Simulation summary

Calculations on BaSrPdAl (R3m) with DFT (PBEsol) (remark: without LO-TO splitting) yield a highest zone-center phonon frequency of 269 cm-1.
With HSEsol, we obtain for Sr$_3$AsCl$_3$ (Pm$\bar{3}$m, cubic) a calculated band gap of 2.36 eV.
With DFT (PBEsol), we obtain for Au$_2$B (P6$_3$/mmc, hexagonal) a volume of 14.1 Å³/atom.
With r2SCAN50, we obtain for Cd$_3$BAsO$_3$ (P6$_3$/mmc, hexagonal) a calculated smallest direct gap of 1.772 eV.
Calculations on h-boron nitride (applied [11$\bar{2}$0]–[0001] shear of +3.6%) with GFN1-xTB (tight binding) yield a calculated smallest direct gap of 3.957 eV. Experimentally, BN (hexagonal (layered), P63/mmc) has a smallest direct gap of 6.42 eV (film, 300 K, photocurrent excitation spectroscopy).
Calculations on Zr$_2$VWCo$_2$Si$_4$ (C222, orthorhombic) with DFT (PBEsol) yield a bulk modulus of 182 GPa.
Calculations on VMnAl$_2$ (F$\bar{4}$3m, cubic) ([110] axis strained uniaxially by -2%) with r2SCAN meta-GGA (remark: without LO-TO splitting) yield a highest zone-center phonon frequency of 437 cm-1.
Calculations on diniobium nitride (P4$_2$/mnm, tetragonal) with MN15-L yield a density of states within about 0.2 eV of the Fermi level of 0.680 states/eV per atom.
With MACE-MPA-0 (machine-learned potential), we obtain for TiRu2Ge (Fm-3m) (remark: without LO-TO splitting) a highest zone-center phonon frequency of 258 cm-1.
Calculations on CsLi2LaI6 (R3) with r2SCAN meta-GGA yield a density of 4.220 g/cm³, a mean distance to the nearest neighbour of 3.096 Å, a lattice constant a of 8.102 Å, a lattice constant c of 21.74 Å and a mean distance from Li to its 6 nearest neighbours of 3.086 Å.
Calculations on niobium disilicide (Cmcm, orthorhombic) (+1.2% (001) biaxial strain) with DFT (PBEsol) yield a lowest optical phonon at the zone centre (negative if imaginary) of 99.59 cm⁻¹.
Calculations on copper(III) fluoride (R$\bar{3}$c, rhombohedral) with PET-OMAD-S+D3(BJ) (machine-learned potential) yield a volume of 11.5 Å³/atom.
Calculations on ordered ZnSn$_{0.5}$Si$_{0.5}$N$_2$ (I$\bar{4}$, tetragonal) with DD-RSH-CAM+SOC yield a calculated band gap of 3.25 eV.
With DFT (PBEsol), we obtain for PdFeOTe (P4/nmm, tetragonal) (remark: without LO-TO splitting) a highest zone-center phonon frequency of 563 cm-1.
Calculations on ordered Hf$_{0.25}$Zr$_{0.75}$Ag$_2$ (Immm, orthorhombic) with DFT (PBEsol) yield a formation energy of -0.09 eV/atom.
Calculations on Ag$_2$HgPbS$_2$TeSe (P1, triclinic) with DFT-LDA yield a density of states within about 0.2 eV of the Fermi level of 0.231 states/eV per atom.
Calculations on Sn2InN (R3m) with r2SCAN meta-GGA yield a lowest optical phonon at the zone centre (negative if imaginary) of -48.51 cm⁻¹.
With HSE06 hybrid DFT, we obtain for MgHfIrGa (F$\bar{4}$3m, cubic) a lowest optical phonon at the zone centre (negative if imaginary) of 139.6 cm⁻¹.
Calculations on LaRuGe (P4/nmm, tetragonal) with HSE06 hybrid DFT yield a formation energy of -0.83 eV/atom.
With AM05, we obtain for PdCuGa$_2$ (P4/mmm, tetragonal) a volume of 13.8 Å³/atom.
Calculations on HgSnAsSb (I2$_1$2$_1$2$_1$, orthorhombic) with DFT (PBEsol) (remark: doubtful; metallic, and in good metals electrons carry most of the heat; the lattice part leaves out scattering by electrons, so may be too high) yield a mean lattice thermal conductivity at 300 K of 0.755 W/(m K) and a mean lattice thermal conductivity at 300 K with a single isotope of each element of 0.757 W/(m K).
With r2SCAN meta-GGA, we obtain for CdHg5S2Se4 (P1) (-1% biaxial strain in the (001) plane) a lattice constant a of 7.375 Å, a lattice constant b of 7.379 Å, a lattice constant c of 7.502 Å, a density of 7.404 g/cm³, a mean distance to the nearest neighbour of 2.591 Å and a shortest distance from Se to its first shell of neighbours of 2.652 Å.
With r2SCAN+D3(BJ)-ATM, we obtain for ordered Ga$_{0.75}$Al$_{0.25}$P$_{0.5}$As$_{0.5}$ (P3m1, trigonal) ([1$\bar{1}$00] axis strained uniaxially by +0.8%) a mean electronic relative permittivity of 9.519 and a long-wavelength refractive index (mean over directions) of 3.085.
Calculations on SrCd2Al3 (P6/mmm) with MS2 yield a density of states within about 0.2 eV of the Fermi level of 0.430 states/eV per atom.
Calculations on CuInPbTe3Se (P1) with PET-OMAD-S (machine-learned potential) yield a bulk modulus of 29 GPa.
Calculations on BaSbBi (Cmmm, orthorhombic) (under 4.5 GPa pressure) with HSE06 hybrid DFT (remark: doubtful) yield a density of states within about 0.2 eV of the Fermi level of 0.314 states/eV per atom.
Calculations on AgCuSn (I4/mmm) with r2SCAN meta-GGA (remark: doubtful: it includes the strain energy of another functional's geometry) yield a formation energy of 0.09 eV/atom.
Calculations on ZnCd$_2$S$_3$ (Cmc2$_1$, orthorhombic) with r2SCAN+D3(BJ) yield a volume of 22.9 Å³/atom.
With r2SCAN+rVV10, we obtain for ε-tetramanganese nitride ([001] axis strained uniaxially by +1%) a calculated band gap of 0.00 eV.
Calculations on ScAlPAs (R3m) (+1% biaxial strain in the (11-20) plane) with r2SCAN+D3(BJ)-ATM yield an energy relative to the unstrained cell of 1.843 meV/atom and a mean in-plane stress, positive in tension of 1.230 GPa.
Calculations on ordered LaIn$_{0.5}$Ga$_{0.5}$O$_3$ (R$\bar{3}$, rhombohedral) with LAK (remark: doubtful: it includes the strain energy of another functional's geometry) yield a formation energy of -2.96 eV/atom.
With r2SCAN meta-GGA, we obtain for NaHS (Cmcm) a volume of 16.7 Å³/atom.